First-principles data

[DFT (PBE)] gallium aluminum sulfide (GaAlS3) (No. 12), Ge-for-Ga substitution (Ge_Ga), doped with 16.7% germanium: a = 15.57 angstrom, lattice parameter b = 3.646 angstrom, unit cell dimension c = 7.137 angstrom, average of the 4 shortest interatomic distances from the doping site = 2.395 angstrom, lattice volume change on a per-atom basis = 0.836 %
[DFT (PBEsol)] MoNiSi4 (C2/m): a = 6.393 angstrom, lattice parameter b = 3.694 angstrom, unit cell dimension c = 7.529 angstrom, mass density = 5.198 g/cm^3, average nearest-neighbor distance = 2.335 angstrom, average nearest-neighbor distance around Mo (CN = 8) = 2.555 angstrom
[DFT (PBE)] CaGeSi (No. 160): a = 3.923 angstrom, unit cell dimension c = 15.83 angstrom, mass density = 3.325 g/cm^3, average nearest-neighbor distance = 2.694 angstrom, shortest interatomic distance = 2.496 angstrom
[PBE+D3(BJ)] tungsten molybdenum selenide (WMoSe4) (No. 59): a = 3.280 angstrom, lattice parameter b = 12.76 angstrom, unit cell dimension c = 5.683 angstrom, mass density = 8.321 g/cm^3, average nearest-neighbor distance = 2.531 angstrom, average interlayer spacing = 6.377 angstrom
[DFT (PBE)] Ru3Cu (P-6m2), Ag substituting for Cu, 25% Ag: a = 2.713 angstrom, unit cell dimension c = 8.690 angstrom, average of the 12 shortest interatomic distances from the doping site = 2.740 angstrom, lattice volume change on a per-atom basis = 2.254 %
[DFT (PBE)] beta-cristobalite SiO2 (No. 122), N-for-O substitution (N_O), sublattice concentration 1/16: a = 5.031 angstrom, unit cell dimension c = 7.468 angstrom, average of the 2 shortest interatomic distances from the doping site = 1.709 angstrom, lattice volume change on a per-atom basis = 1.276 %
[DFT (PBEsol)] Al2B3P5 (No. 8), Ge-for-B substitution (Ge_B) (site 3 of 3), sublattice concentration 1/9: a = 11.79 angstrom, lattice parameter b = 3.472 angstrom, unit cell dimension c = 8.568 angstrom, average of the 4 shortest interatomic distances from the doping site = 2.330 angstrom, lattice volume change on a per-atom basis = 3.390 %
[DFT (r2SCAN)] LiPt2 (Fd-3m): a = 7.380 angstrom [experimental value: a = 7.6 Å (diffraction)]
[DFT (PBE)] molybdenum telluride (MoTe2), nanosheet: a = 3.545 angstrom, average nearest-neighbor distance = 2.730 angstrom, distance between the outermost atomic planes = 3.612 angstrom, average nearest-neighbor distance around Te (CN = 3) = 2.730 angstrom
[DFT (r2SCAN)] Ti2Cu (I4/mmm): a = 2.926 angstrom, unit cell dimension c = 10.69 angstrom, mass density = 5.782 g/cm^3, average nearest-neighbor distance = 2.693 angstrom, shortest interatomic distance = 2.693 angstrom [experimental value: a = 2.944, c = 10.786 Å]
[DFT (PBE)] SnPbSTe (No. 160): a = 4.390 angstrom, unit cell dimension c = 21.58 angstrom
[rev-vdW-DF2] TiMo3Se3Te5 (P3m1), Br substituting for Se (site 3 of 3), 1 in 9: a = 3.492 angstrom, unit cell dimension c = 27.04 angstrom, average of the 3 shortest interatomic distances from the doping site = 2.652 angstrom, lattice volume change on a per-atom basis = 0.183 %
[DFT-LDA] Ge2Si (No. 31), Sb-for-Ge substitution (Sb_Ge) (next to 3 Ge and 1 Si), sublattice concentration 1/16: a = 3.941 angstrom, lattice parameter b = 12.00 angstrom, unit cell dimension c = 5.541 angstrom, average of the 4 shortest interatomic distances from the doping site = 2.600 angstrom, lattice volume change on a per-atom basis = 2.244 %
[DFT (PBE)] gallium aluminum antimonide (Ga2AlSb3) (No. 44): a = 4.412 angstrom, lattice parameter b = 13.20 angstrom, unit cell dimension c = 6.199 angstrom, mass density = 4.892 g/cm^3, average nearest-neighbor distance = 2.690 angstrom, shortest interatomic distance = 2.688 angstrom
[DFT-LDA] GeSe, nanosheet: a = 3.910 angstrom, lattice parameter b = 4.002 angstrom, average nearest-neighbor distance = 2.491 angstrom, distance between the outermost atomic planes = 2.622 angstrom, average nearest-neighbor distance around Se (CN = 5) = 2.742 angstrom
[DFT (PBE)] GeSi2O6 (No. 5), N-for-O substitution (N_O) (site 3 of 3), doped with 16.7% nitrogen: a = 8.849 angstrom, lattice parameter b = 5.071 angstrom, unit cell dimension c = 5.605 angstrom, average of the 2 shortest interatomic distances from the doping site = 1.780 angstrom, lattice volume change on a per-atom basis = 2.371 %
[DFT (PBEsol)] Ge3Si3N8 (No. 5): a = 9.364 angstrom, lattice parameter b = 6.638 angstrom, unit cell dimension c = 6.576 angstrom
[PBE+D3(BJ)] Hf2N2ClBr (No. 160): a = 3.582 angstrom, unit cell dimension c = 28.38 angstrom
[DFT (PBE)] SnHfSe2Te2, nanosheet: a = 3.866 angstrom, lattice parameter b = 6.964 angstrom, average nearest-neighbor distance = 2.768 angstrom, distance between the outermost atomic planes = 3.712 angstrom, average nearest-neighbor distance around Se (CN = 3) = 2.744 angstrom
[DFT (PBEsol)] Cd2MgS2Se (No. 8), Br-for-S substitution (Br_S) (next to 3 Cd and 1 Mg), -2.4% biaxial strain in the (11-20) plane (indexed on the ordered cell), 1 in 8: a = 7.006 angstrom, lattice parameter b = 4.356 angstrom, unit cell dimension c = 9.888 angstrom, average of the 4 shortest interatomic distances from the doping site = 2.762 angstrom, lattice volume change on a per-atom basis = 2.519 %
[DFT (PBE)] galena (PbS) (Fm-3m), Cl substituting for S, 1 in 16: a = 6.025 angstrom, average of the 6 shortest interatomic distances from the doping site = 3.138 angstrom, lattice volume change on a per-atom basis = 0.847 %
[DFT (PBEsol)] Al2In3NAs4 (No. 8), Pb-for-Al substitution (Pb_Al) (site 2 of 2), sublattice concentration 1/6: a = 7.044 angstrom, lattice parameter b = 4.065 angstrom, unit cell dimension c = 16.89 angstrom, average of the 4 shortest interatomic distances from the doping site = 2.726 angstrom, lattice volume change on a per-atom basis = 2.596 %
[DFT (PBEsol)] PtSeTe (No. 8), Bi-for-Te substitution (Bi_Te) (site 1 of 3), sublattice concentration 1/9: a = 12.12 angstrom, lattice parameter b = 3.907 angstrom, unit cell dimension c = 8.525 angstrom, average of the 3 shortest interatomic distances from the doping site = 2.751 angstrom, lattice volume change on a per-atom basis = 1.027 %
[DFT (PBEsol)] lanthanum silver copper silicide (La2AgCuSi2) (No. 187), In-for-Ag substitution (In_Ag), sublattice concentration 1/4: a = 4.257 angstrom, unit cell dimension c = 8.447 angstrom, average of the 3 shortest interatomic distances from the doping site = 2.532 angstrom, lattice volume change on a per-atom basis = 1.224 %